First-principles data

r²SCAN predicts that KSbSeTe [#160] has an E_form of -0.70 eV per atom. r²SCAN gives Sr2HfSnO6 [#12] (remark: doubtful) a harmonic average of the effective mass of holes over crystal directions of 2.016 m_e. WC gives In3Al4AsBi6 [#160] (remark: doubtful: it includes the strain energy of another functional's geometry) an E_form of 0.06 eV per atom. GGA-PBEsol predicts that CuAu3Ag2In4Sn2 [#25] (remark: doubtful: the k-mesh, or the interpolation on it, may be too coarse) has a density of electronic states g(E) within roughly 0.4 eV on either side of the Fermi level of 0.399 states/eV per atom and an energy per atom referenced to the Fmm2 atomic arrangement of 3.572 meV atom⁻¹. r²SCAN predicts that La3Cu2Ge4 [#12] has a cell length a of 11.36 Å, a lattice parameter b of 4.247 Å, a cell length c of 8.475 Å, a mass density of 6.866 g/cm³, an average nearest-neighbor distance ⟨dNN⟩ of 2.647 Å and a β angle of the conventional unit cell of 99.24 deg. optB88-vdW predicts that BiTeF [P63mc] (remark: without LO-TO splitting) has an ω_max(Γ) of 210 cm^-1. r2SCAN+D3(BJ) gives C8H6I4 [P-1] (at 1.5 GPa) a longest H bond length in the first coordination shell of 1.084 Å and a volumetric strain of -9.520 %. GGA-PBEsol predicts that VPt2Al4 [#166] (+3% uniaxial strain along [1-100]) (remark: not the ground state) has a cell length c of 20.39 Å, a mass density of 8.394 g/cm³, an average nearest-neighbor distance ⟨dNN⟩ of 2.543 Å, a minimum distance from Pt to its nearest neighbors of 2.523 Å, a longest Pt bond length in the first coordination shell of 3.038 Å and an average transverse strain of -0.779 %. PET-OMAD-S (machine-learned potential) gives Ru2As3P [#6] (+2.4% biaxial strain in the (001) plane, other dimensions held) a strain-induced change in total energy of 20.01 meV atom⁻¹ and a mean in-plane normal stress in the tension-positive convention of 7.894 GPa. PBEsol+SOC predicts that LaMnNP [#129] (+3% biaxial strain in the (001) plane) has a net magnetization of 0.11 μB/atom. GGA-PBEsol predicts that InAl3N2As2 [#35] has a R at 589 nm of 17.88 %, an index of refraction n for 589 nm light of 2.228, a k (589 nm) of 0.658, an index of refraction n for 193 nm light of 1.775 and a k (193 nm) of 2.222. GGA-PBEsol gives NbTiW4CN5 [#6] an E_form of -0.81 eV per atom. LDA predicts that Sr2IrPt3Tl4 [#115] has a density of electronic states g(E) within roughly 0.2 eV on either side of the Fermi level of 0.458 states/eV per atom. r2SCAN+D3(BJ) gives C4H4TlI3N2 [#2] (at 2 GPa) (remark: doubtful) a harmonic average of the effective mass of holes over crystal directions of 3.961 m_e. HSE03 gives LiHg2InSe2S2 [#81] (+2% biaxial strain in the (001) plane, other dimensions held) a calculated bandgap energy of 1.27 eV. GGA-PBEsol gives InTaNi2 [#123] a V/N of 14.8 Å³ per atom. GGA-PBEsol gives FeTi2Si2 [P4/mbm] a density of electronic states g(E) within roughly 0.2 eV on either side of the Fermi level of 0.605 states/eV per atom, a degree of spin polarisation around EF of -9.80 % and a maximum site-projected spin moment of 0.908 μB. PET-OMat-S (machine-learned potential) gives Pb4HgS3Se2 [#107] a second-order elastic constant C44 of 12.32 GPa, a Voigt-Reuss-Hill Poisson ratio ν_VRH of 0.273, a longitudinal acoustic velocity (polycrystalline average) of 2.845 km/s, a S-wave velocity of the polycrystalline material of 1.589 km/s and an elastic Debye temperature θD of 174.8 K. r²SCAN gives RbLi2YCl6 [#148] (remark: doubtful) a conduction-band effective mass of 2.25 m_e. r²SCAN gives tetragonal PtS (+0.75% biaxial strain in the (001) plane) a lowest Γ-point phonon frequency excluding acoustic modes (imaginary reported as negative) of 107.7 cm^-1. LDA predicts that Pb2Hg3SSe4 [#160] has a conduction-band effective mass of 0.17 m_e. r²SCAN predicts that FePt2Pd [#47] has an orbital moment of the most magnetic element of 0.076 μB, a Voigt-Reuss-Hill Poisson ratio ν_VRH of 0.361, a longitudinal acoustic velocity (polycrystalline average) of 4.451 km/s, a S-wave velocity of the polycrystalline material of 2.074 km/s and an elastic Debye temperature θD of 284.7 K. HSE predicts that Pd5ZnBi [P4/mmm] has a density of electronic states g(E) within roughly 0.2 eV on either side of the Fermi level of 0.289 states/eV per atom. GGA-PBEsol predicts that Ti2Cu [#227] has an E_form of -0.04 eV per atom. Experimentally, Ti2Cu (I4/mmm) has a formation enthalpy of -24.6 kJ/mol (calorimetry).